Calculated properties

Crystal  Space group  Case  Method  Remark  Result  lab value
La2ScAlO6  P2_1/c  -  DFT (PBEsol)  without LO-TO splitting  top optical phonon 704 cm⁻¹  -
B1 InN  -  -2.25% biaxial strain in the (001) plane  GFN1-xTB (tight binding)  -  lowest optical phonon at the zone centre (negative if imaginary) 218.2 cm⁻¹  -
Sn  Imma  -  PET-OMAD-S (machine-learned potential)  -  volume 27 Å³ per atom  Sn (I41/amd): volume 27.06 Å³/atom (298 K, diffraction)
Ge3Si13  Pm  +1.5% biaxial strain in the (001) plane  GFN1-xTB (tight binding)  -  hole mass (harmonic mean over directions) 0.307 m_e  -
NbP  Fm-3m  -  DFT (PBEsol)  doubtful  density of states within about 0.2 eV of the Fermi level 0.714 states/eV per atom; mean Fermi velocity 6.865 10⁵ m/s  -
Cu2FeSe3  P-6m2  -  MACE-MPA-0 (machine-learned potential)  not the ground state  lowest optical phonon at the zone centre (negative if imaginary) -87.31 cm⁻¹  -
InGa3Se3S  P3m1  +1% biaxial strain in the (0001) plane  PET-OMat-S+D3(BJ) (machine-learned potential)  without LO-TO splitting  top optical phonon 304 cm⁻¹  -
Cd2Hg2Se3Te  Pm  +4.5% shear strain between [100] and [001]  DFT (r2SCAN)  doubtful: so small a gap may close between the k-points  calculated band gap 0.1 eV  -
Fe3SO6  R3  at 15 GPa  DFT (r2SCAN)  -  density of states within about 0.2 eV of the Fermi level 0.660 states/eV per atom; spin polarisation near the Fermi level -38.26 %; largest spin moment on one atom 3.840 μB  -
Co3Ni3Cu2  Pmm2  -  DFT (PBEsol)  -  density of states within about 0.2 eV of the Fermi level 1.089 states/eV per atom; spin polarisation near the Fermi level -68.01 %; largest spin moment on one atom 1.644 μB  -
SnGe3Si2N8  Pm  +1.6% uniaxial strain along [010]  SevenNet-0 (machine-learned potential)  -  energy relative to the unstrained cell 2.923 meV/atom; uniaxial stress, positive in tension 4.633 GPa  -
Sr2FeSnO6  P4/mmm  -  DFT (r2SCAN)  -  largest spin moment on one atom 3.391 μB  -